| Crystal | Symmetry | System | Functional | Remark | net magnetic moment μ [μ_B/atom] | lab value |
|---|---|---|---|---|---|---|
| Fe | Im-3m, cubic | (001) plane strained biaxially by -0.8% | LDA | - | 2.0 | unstrained Fe (Im-3m): saturation moment per atom = 2.22 μB (ground state) |
| FeCoPtNi | Pmmm, orthorhombic | (010) plane strained biaxially by +0.8% | optB88-vdW | - | 1.4 | unstrained FeCoPtNi (alloy, Fm-3m): saturation moment per atom = 1.452 μB (50 K, isothermal magnetization) |
| IrCo | R-3m, rhombohedral | - | PBEsol | - | 0.0 | - |
| cubic CaRuO<sub>3</sub> | Pm-3m, cubic | - | RPBE | - | 0.4 | - |
| V<sub>2</sub>STe<sub>2</sub> | P-6m2, hexagonal | applied [1-100]–[11-20] shear of +5.4% | r²SCAN+rVV10 | - | 0.6 | - |
| tetrataenite (FeNi) | - | - | r2SCAN | - | 1.8 | Fe0.5Ni0.5 (alloy, Fm-3m): saturation moment per atom = 1.65 μB (magnetisation) |
| Rb<sub>3</sub>V<sub>2</sub>F<sub>9</sub> | P6<sub>3</sub>/mmc, hexagonal | - | r2SCAN | - | 0.3 | - |
| Cr<sub>2</sub>SeO<sub>6</sub> | P4<sub>2</sub>/mnm, tetragonal | - | PBE+U | - | 0.0 | - |
| NiMn2Te4 | Fd-3m | - | WC | doubtful | 0.9 | - |
| FeB | Pnma, orthorhombic | [100] axis strained by -4.5%, remaining dimensions unchanged | MS2 | - | 0.5 | unstrained FeB (FeB type, Pnma): saturation moment per atom = 0.56 μB (bulk magnetic measurements) |
| Pd3Ni4 | R-3m | spins ferromagnetic | WC | - | 0.5 | - |
| HoBi | Fm-3m | +1.5% shear strain between [110] and [001] | PBE | - | 1.9 | - |
| Mn3Fe2Ni5 | P4/mmm | -0.75% biaxial strain in the (001) plane | PBE | - | 2.0 | - |
| Cr<sub>2</sub>O<sub>2</sub>Se | I4<sub>1</sub>md, tetragonal | under 4.5 GPa pressure | r2SCAN | - | 1.0 | - |
| Mn<sub>2</sub>SnS<sub>4</sub> | Cmmm, orthorhombic | - | WC | - | 0.0 | - |
| MnFeAs | P-62m, hexagonal | - | LDA | - | 1.4 | - |
| FePd | P6<sub>3</sub>/mmc, hexagonal | applied [1-100]–[0001] shear of +3.6% | PBEsol | - | 1.6 | unstrained Fe0.5Pd0.5 (alloy, Fm-3m): saturation moment per atom = 1.604 μB |
| Re<sub>2</sub>CoGa | Fm-3m, cubic | in the Fe<sub>2</sub>CoGa lattice | r2SCAN | - | 0.3 | - |
| SbFeO3 | P4mm | - | PBE | not the ground state | 1.0 | - |
| MnPd | R-3m, rhombohedral | - | PBEsol | not the ground state | 2.1 | - |
| CsK<sub>2</sub>Fe<sub>2</sub>O<sub>4</sub> | Cmcm, orthorhombic | - | r2SCAN | - | 0.8 | - |
| CrAl<sub>2</sub>N<sub>3</sub> | Pmmn, orthorhombic | - | PBEsol | not the ground state | 0.4 | - |
| CrTi2HfN4 | Pmmm | -1% biaxial strain in the (001) plane | rVV10 | - | 0.2 | - |
| CuMn<sub>2</sub>BiSe<sub>4</sub> | Cm, monoclinic | +2% [010] uniaxial strain | PBEsol | - | 0.0 | - |